Calculated properties

1. NaBi3O4Br2 (Amm2): HSE06 computed smallest direct gap 3.849 eV
2. orthorhombic MgNb2S4(100) (Pnnm), 14.3 Å slab: TASK (remark: doubtful: the gap is so narrow that the bands may be crossed or inverted) computed smallest direct gap 0.070 eV
3. orthorhombic Sn2SSe (Pmc21), atomically thin sheet, 4-layer slab: HSE06@PBE computed smallest direct gap 1.460 eV
4. Zr2TiSn2Se10 (C2/m), sheet, 1 layer: LDA computed smallest direct gap 0.340 eV
5. tetragonal potassium borohydride(001) (P42/nmc), 16.3 Å slab: HISS computed smallest direct gap 7.517 eV
6. hexagonal KLiS(11-20) (P63/mmc), 4.2 Å slab: LDA computed smallest direct gap 2.056 eV
7. Rb2CdF4 (I4/mmm), (001) surface, 20.7 Å film: sX-LDA computed smallest direct gap 6.710 eV
8. monoclinic Tl5Br4I(100) (C2/m), 13.5 Å slab: HSEsol computed smallest direct gap 3.141 eV
9. SrTiN2, film with its surfaces parallel to the (100) planes, ≈10-Å-thick layer: HISS+SOC computed smallest direct gap 3.035 eV
10. anatase-type zirconia(110), 4.2 Å slab: HSE06@PBE computed smallest direct gap 4.707 eV [observed: bulk ZrO2 (monoclinic, P21/c): smallest direct gap = 5.3 eV (electron energy loss spectroscopy)]
11. Ca4MgTe5 (R-3m), (11-20) surface, 8.8 Å film: HSEsol computed smallest direct gap 2.480 eV
12. tetragonal Ca2ZnN2(100) (I4/mmm), 3.6 Å slab: HSE06@PBE computed smallest direct gap 1.253 eV [observed: bulk Ca2ZnN2 (crystalline Ca2ZnN2, I4/mmm): smallest direct gap = 1.9 eV (powder)]
13. Rb2ZrBr6 (Fm-3m), (111) surface, 12.3 Å film: HSE06 computed smallest direct gap 4.043 eV
14. antifluorite dimagnesium carbide(111), 12.5 Å slab: HSE12s computed smallest direct gap 1.311 eV
15. orthorhombic Ca2GeS4(001) (Fddd), 11.3 Å slab: r2SCAN+D3(BJ) computed smallest direct gap 2.567 eV
16. Li2HfCl6 (R-3), sheet, 1 layer: r2SCAN+D3(BJ)-ATM computed smallest direct gap 4.821 eV